DFT results

trigonal Ac2O2S in P-3m1 / G₀W₀@r²SCAN / minimum direct G0W0 band gap (r2SCAN starting point) 4.80 eV / lowest direct bandgap relative to the fundamental bandgap (one-shot GW from r2SCAN) 0.17 eV
hexagonal AuGaO2 in P6_3/mmc / HSE06 / calculated direct gap Eg^dir 2.68 eV / ρ_calc 10.30 g/cm^3 / E_hull (compound itself excluded from the hull) 31 meV atom⁻¹
orthorhombic Er7Ir2Po2 in Imm2 / r2SCAN (remark: 4f moments left out) / magnetic moment 0.0 Bohr magnetons per atom
trigonal MnUTiO6 in P312 / r²SCAN+U / cell volume per atom 12 Å^3/atom
monoclinic Pd(BF4)F3 in P2/c / r2SCAN / ρ_calc 3.29 g/cm^3 / E_hull (compound itself excluded from the hull) 99 meV atom⁻¹ / crystal binding energy relative to isolated atoms 3.82 eV/atom
monoclinic CaFeO2Br in C2/m / r²SCAN+U / ρ_calc 4.00 g/cm^3 / E_hull (compound itself excluded from the hull) -16 meV atom⁻¹
CaPt4Bi in F-43m / r2SCAN / ρ_calc 15.16 g/cm^3 / E_hull (compound itself excluded from the hull) 82 meV atom⁻¹ / crystal binding energy relative to isolated atoms 5.07 eV/atom / density of states at the Fermi level 0.79 per eV per atom
orthorhombic NaAl4As3Te2 in Amm2 / HSEsol / heat of formation -0.7 eV/atom
Cs4Co3F12 in R-3m / r²SCAN+U / cell volume per atom 19 Å^3/atom
hexagonal Cs2RbAs in P6_3/mmc / r²SCAN+rVV10 / heat of formation -0.5 eV/atom
Fe2Se3 in Cc / r2SCAN / ρ_calc 4.69 g/cm^3 / crystal binding energy relative to isolated atoms 3.69 eV/atom
monoclinic Cu(NO3)2 in C2/c / constrained RPA (on PBEsol's bands without spin) / on-site Coulomb repulsion U in the frontier d bands from constrained RPA 4.1 eV / U_cRPA/W for the frontier d states 3.08 / energy cost of moving an electron between two ions divided by the hopping broadening of its orbitals 3.22
orthorhombic Li2SrH4 in Cmmm / G0W0 with the Bethe-Salpeter equation (from r²SCAN) (remark: estimated for the indirect exciton, with the direct one at 3.17 eV) / calculated optical bandgap at the G0W0/BSE level 2.66 eV
orthorhombic LaLuS3 in Pnma / r2SCAN / magnetic moment 0.0 Bohr magnetons per atom
Ba2ZnN2 in I4/mmm / r²SCAN+rVV10 / cell volume per atom 22 Å^3/atom [observed: volume = 22.51 Å³/atom (diffraction)]
spinel Cu2GeO4 / r2SCAN / calculated direct gap Eg^dir 1.60 eV